According to B3LYP, layered perovskite strontium pyroniobate [Cmc21] has an ε_∞ of 4.03.
At the revPBE+D3 level, rock-salt LiBr [Fm-3m] shows an ε_∞ of 3.54. In the lab, it shows an electronic permittivity of 3.17.
According to HSE06, rocksalt cesium fluoride has an ε_∞ of 2.18. Experimentally, it has an electronic permittivity of 2.2.
According to revPBE+D3, monoclinic bismuth iron molybdate (remark: D3 may have made this false) has an ε_∞ of 6.24.
At the r2SCAN+D3 level, beta-gallium(II) sulfide [P63/mmc] shows an ε_∞ of 5.85. Measurements on it find an electronic permittivity of 6.54 (beta, hexagonal layered, single crystal, in the basal plane, 300 K, refractive index dispersion from transmission and reflection).
According to PBE+D3, CoNb2O6 [Pbcn] (remark: D3 may have made this false) has an ε_∞ of 7.93.
At the revPBE level, columbite-type calcium metaniobate shows an ε_∞ of 4.55.
At the HSE06 level, celestine (SrSO4) [Pnma] (on the r2SCAN structure) (remark: on the structure from r²SCAN) shows an ε_∞ of 2.62.